Simulation summary

- TiSeTe in P3m1, 2D slab, 5 layers: PBE+D3(BJ) (remark: doubtful) work function 4.76 eV
- PtPdNi2 in Pmmm, (110) surface, 6.5 Å film: DFT (r2SCAN) work function 4.83 eV
- AlS, Ge substituting for Al in a sheet, 1 in 18: DFT (LDA) work function 4.19 eV
- VNbS4(010) surface in Cmmm, 4.1 Å film: DFT (PBEsol) work function 5.45 eV
- ordered Hf0.8Ti0.2N(110) surface in I4/mmm, 8.9 Å film: RPBE work function 1.68 eV
- YCl (yttrium monochloride), Se-on-Cl substitution in a sheet, 1 in 18: DFT (PBEsol) (remark: doubtful) work function 4.56 eV
- CoNiGeSi(100) surface in P21, 13.5 Å film: DFT (r2SCAN) work function 4.68 eV
- TaRhTe2S2, sheet: DFT (PBE) work function 4.66 eV
- MnCu in R-3m, (11-20) surface, 6.4 Å film: DFT (PBE) (remark: not the ground state) work function 4.02 eV
- RuAl (ruthenium monoaluminide), slab model of the (110) surface, about 8 Å thick, with Si for the outermost Al: DFT (PBE) work function 4.74 eV
- TaNbAsP(100) surface in Imm2, 5.1 Å film: DFT (PBE) work function 4.60 eV
- YPtGa3(100) surface in I-4m2, 6.1 Å film: DFT (PBE) work function 3.97 eV
- graphite (C) in P63/mmc, sheet, 2 layers: hybrid DFT (HSE06) (remark: doubtful) work function 4.34 eV; vs expt.: C (graphene, P63/mmc): work function = 4.39 eV (monolayer, threshold X-PEEM)
- Heusler TiFe2Sn(110) surface, 4.2 Å film: DFT (PBEsol) (remark: doubtful) work function 4.12 eV
- 3C-metallic silver(111) surface, 11.7 Å film: DFT (PBE) work function 4.53 eV; vs expt.: work function = 4.6 eV (single crystal, (111) face, UPS secondary electron cutoff)
- SnBi, (100) film, about 9 Å thick, with Ge for the outermost Sn: DFT (PBE) work function 4.24 eV
- B2 FeCo in Pm-3m, (110) surface, 4.0 Å film: DFT (LDA) work function 4.55 eV
- PtPdTe4(001) surface in P21/c, 9.9 Å film: DFT (r2SCAN) work function 4.55 eV
- WAl12(001) surface in Im-3, 7.5 Å film: DFT (PBE) work function 4.04 eV
- ordered NiSi0.5Ge0.5(110) surface in Pmc21, 8.7 Å film: r2SCAN+rVV10 work function 4.80 eV
- ordered Zr0.5Ti0.5N(10-10) surface in R-3m, 5.4 Å film: DFT (LDA) work function 3.59 eV
- Fe2PtPd in Pmmm, (110) surface, 6.5 Å film: DFT (PBE) work function 4.80 eV
- W3Ag(010) surface in Cmmm, 4.4 Å film: r2SCAN+rVV10 work function 4.60 eV
- TiSnSe2Te2 in Pm, 2D slab, 2 layers: DFT (LDA) (remark: doubtful) work function 5.63 eV
- Heusler FeCo2In(110) surface, 6.2 Å film: DFT (PBEsol) work function 4.63 eV
- LiAg3(100) surface in I4/mmm, 4.0 Å film: WC work function 4.08 eV
- Fe3Si (triiron silicide) in Fm-3m, (110) surface, 3.9 Å film: WC work function 4.62 eV
- YBr (yttrium monobromide) in P-3m1, 2D slab, 3 layers: DFT (LDA) work function 4.74 eV
- B2 IrAl(110) surface in Pm-3m, 12.7 Å film: DFT (PBEsol) work function 5.12 eV
- NiRu(110) surface in P4/mmm, 9.0 Å film: RPBE work function 4.47 eV
- W in Im-3m, (110) surface, 4.5 Å film: PW91 work function 4.70 eV; vs expt.: work function = 5.25 eV ((110) face, clean surface before Cs exposure)
- Sc3CoC4(100) surface in Immm, 3.4 Å film: DFT (PBEsol) work function 3.17 eV